HSE12+SOC predicts that monoclinic Ca5 Se6 Sr1 (space group C2/m) (remark: doubtful) has a conduction-band effective mass of 0.37 m_e.

GGA-PBEsol gives orthorhombic Al2 W1 (space group Cmcm) (at 1.5 GPa) (remark: without LO-TO splitting) a highest phonon wavenumber at q = 0 (without LO–TO splitting) of 427 cm-1.

optB86b-vdW predicts that Sc4AsS3 (space group I4/mmm) has a density of states N(E) averaged over approximately E_F ± 0.4 eV of 0.492 states/eV per atom.

GGA-PBEsol gives monoclinic Ba1 In2 Se3 Te1 (space group C2) (-3% biaxial strain in the (100) plane) a lowest Γ-point phonon frequency excluding acoustic modes (imaginary reported as negative) of 27.24 cm-1, an average ε_∞ of 7.913 and an isotropically averaged refractive index n(λ → ∞) of 2.813.

r2SCAN+rVV10 predicts that rhombohedral In2 Pb1 S2 Te2 (space group R3m) has a density of states N(E) averaged over approximately E_F ± 0.2 eV of 0.294 states/eV per atom.

As measured, unstrained VSi2 (P6222) has a band gap of 0 eV (a metal, no gap). SCAN gives C40 VSi2 (space group P6222) (+2% biaxial strain in the (11-20) plane, other dimensions held) a calculated energy gap of 0.00 eV.

HSE predicts that rhombohedral Ca3 Ge1 N3 (space group R-3) has a conduction-band effective mass of 0.80 m_e.

EAM (force field) predicts that monoclinic Al2 Ti5 (space group C2/m) (at 12 GPa) (remark: doubtful: it relaxed to a cell whose proportions differ from the given one's by over 8%; without LO-TO splitting) has a highest phonon wavenumber at q = 0 (without LO–TO splitting) of 439 cm-1.

Measurements on unstrained Sb2Te3 (R-3m) find a highest zone-centre phonon of 166.4 cm⁻¹ (Raman). DFT-LDA gives rhombohedral antimony telluride (+2.4% shear strain between [1-100] and [11-20]) (remark: without LO-TO splitting) a highest phonon wavenumber at q = 0 (without LO–TO splitting) of 167 cm-1.

As measured, Ga1 In1 O3 (P63/mmc) has a volume of 11.42 Å³/atom (diffraction). SevenNet-0+D3(BJ) (machine-learned potential) predicts that orthorhombic Ga1 In1 O3 (space group Cmc2_1) has an atomic volume of 12.7 A^3/atom.

r2SCAN+rVV10 predicts that trigonal Ga5 In3 N8 (space group P3m1) has an atomic volume of 12.8 A^3/atom.

PET-OMAD-S (machine-learned potential) gives LiScRhSb (space group F-43m) a polycrystalline longitudinal sound velocity of 5.028 km s⁻¹, an aggregate shear-wave velocity V_S of 2.685 km s⁻¹ and a Debye temperature derived from elastic moduli of 353.9 K.

rSCAN predicts that monoclinic C3 Ca1 Cd2 N6 (space group C2/m) (remark: doubtful: it includes the strain energy of another functional's geometry) has a formation energy referenced to the R-3m phases of CdCN2 and CaCN2 of -0.426 meV atom⁻¹.

PBEsol+U predicts that monoclinic Cu1 Ge3 Ni1 O8 (space group Cm) (remark: doubtful) has a conduction-band effective mass of 4.37 m_e.

r²SCAN gives rhombohedral Be3 S2 Se2 Zn1 (space group R3m) (-1.5% biaxial strain in the (0001) plane) an energy difference ΔE with respect to the unstrained lattice of 4.472 meV atom⁻¹ and a ⟨σ_∥⟩ (tension positive) of -2.861 GPa.

r²SCAN predicts that tetragonal Cd1 P2 Pb1 (space group I-42d) (remark: without LO-TO splitting) has a highest phonon wavenumber at q = 0 (without LO–TO splitting) of 309 cm-1.

r2SCAN+SOC gives In2AlN2P (space group P3m1) an atomic volume of 16.8 A^3/atom.

PET-MAD-S 1.6 (machine-learned potential) predicts that tetragonal B2 C2 Sc1 (space group I4/mcm) has an atomic volume of 9.1 A^3/atom.

HSE predicts that tetragonal Pd7 Zn1 (space group I4/mmm) has an incompressibility of 168 GPa.

r²SCAN predicts that tetragonal F5 Fr2 Nb1 O1 (space group I4mm) has a lowest Γ-point phonon frequency excluding acoustic modes (imaginary reported as negative) of 40.52 cm-1, an average ε_∞ of 2.233, an isotropically averaged refractive index n(λ → ∞) of 1.494 and a birefringence (n_e − n_o) of 0.034.

PET-OMAD-S+D3(BJ) (machine-learned potential) gives monoclinic Bi1 S1 Sb1 Te2 (space group Cm) (+1% uniaxial strain along [010]) an atomic volume of 28.0 A^3/atom.

PET-OMAD-S (machine-learned potential) predicts that tetragonal As1 O8 V1 Y2 (space group I-4m2) has a lowest Γ-point phonon frequency excluding acoustic modes (imaginary reported as negative) of 99.07 cm-1, a directionally averaged lattice thermal conductivity κ_L at 300 K of 7.920 W m-1 K-1, a phonon thermal conductivity perpendicular to the c-axis at 300 K of 6.506 W m-1 K-1, a lattice contribution to the c-axis thermal conductivity at 300 K of 10.75 W m-1 K-1 and a directionally averaged lattice thermal conductivity at 300 K without isotope scattering of 7.928 W m-1 K-1.

GGA-PBEsol predicts that monoclinic Cd2 Se3 Te1 Zn2 (space group Cm) has an atomic volume of 26.5 A^3/atom.

In experiments on Sr2PbO4 (Pbam), the formation enthalpy is -1565 kJ/mol (powder, 298.15 K, isoperibol solution calorimetry in 6M HCl). HSE predicts that Sr2PbO4 (space group Pbam) has a heat of formation of -2.05 eV atom⁻¹.